Simulation summary

## delafossite silver aluminum oxide [R-3m], under biaxial strain of +0.8% in the (0001) plane
r²SCAN results
strain normal to the (0001) plane: -0.214 %

## Cs1 Na4 Rb3 Se2 Te2 [I4mm]
LDA results
hole mass (harmonic mean over directions): 0.894 m_e

## Ga1 Ru2 Sc3 [P4/mmm]
GGA-PBEsol results
density of states within about 0.2 eV of the Fermi level: 0.496 states/eV per atom
shear modulus (Hill average): 60.86 GPa
Young's modulus (Hill average): 157.0 GPa
elastic constant C11: 227.4 GPa
elastic constant C12: 78.88 GPa
elastic constant C13: 87.36 GPa

## chalcopyrite AgInS2 [I-42d]
PET-OMAD-S (machine-learned potential) results
volume: 24 Å³ per atom
expt.: volume = 24.16 Å³/atom (diffraction)

## K2Se [Pnma]
r²SCAN results
remark: without LO-TO splitting
highest zone-center phonon frequency: 158 cm⁻¹

## Fe3In [Pm-3m]
RPA@PBEsol results
remark: doubtful: it includes the strain energy of another functional's geometry
formation energy: 0.0 eV per atom

## HfNb2CN2 [Immm]
r²SCAN+SOC results
density of states within about 0.2 eV of the Fermi level: 0.365 states/eV per atom

## Al4 S1 Se3 Te2 [C2]
HISS results
theoretical smallest direct gap: 2.320 eV